When YVI6 (space group R-3, rhombohedral) is calculated with r²SCAN+rVV10, the calculated direct gap Eg^dir is 0.19 eV.

When Cs2Cu3ZrF12 (space group P21/m) is calculated with r2SCAN meta-GGA (remark: the magnetic order is undecided), the largest atomic magnetic moment is 0.76 μB, the magnetic polarization J is 0.04 T and the magnetic energy difference ΔE = E_other − EFM (lowest-energy other order) is -30 meV per magnetic atom.

We ran r2SCAN meta-GGA on Re3SbS3 (space group R-3) and found that its ρ is 9.45 g/cm³, its energy above the lowest-energy combination of other phases is 68 meV atom⁻¹ and its atomization energy per atom is 5.23 eV atom⁻¹.

We ran r2SCAN meta-GGA on Fe2BS (space group P63/mmc, hexagonal) and found that its largest atomic magnetic moment is 2.36 μB, its magnetic polarization J is 0.00 T, its magnitude of the spin polarization at the Fermi level is 0.0 % and its magnetic energy difference ΔE = E_other − EFM (lowest-energy other order) is -5 meV per magnetic atom.

We ran r²SCAN+U+rVV10 on MnTiBr5 (space group C2/m, monoclinic) and found that its largest atomic magnetic moment is 4.47 μB, its magnetic polarization J is 0.00 T and its magnetic energy difference ΔE = E_other − EFM (lowest-energy other order) is -7 meV per magnetic atom.

We ran DFT (PBE) on CaGeO3 perovskite (space group Pnma) and found that its ρ is 4.95 g/cm³, its energy above the lowest-energy combination of other phases is 106 meV atom⁻¹ and its atomization energy per atom is 5.21 eV atom⁻¹. Experiment gives CaGeO3 (Pnma) a density of 5.17 g/cm³ (perovskite).

When ordered GeSe0.5S0.5 (space group R3m, rhombohedral) is calculated with HSE06 hybrid DFT, the calculated direct gap Eg^dir is 0.73 eV. In experiments on GeSe0.5S0.5 (alloy, Pnma), the smallest direct gap is 1.38 eV (polarised absorption and photoreflectance).

We ran r2SCAN meta-GGA on Li2ZnGe (space group P63/mmc, hexagonal) and found that its formation energy is -0.39 eV atom⁻¹.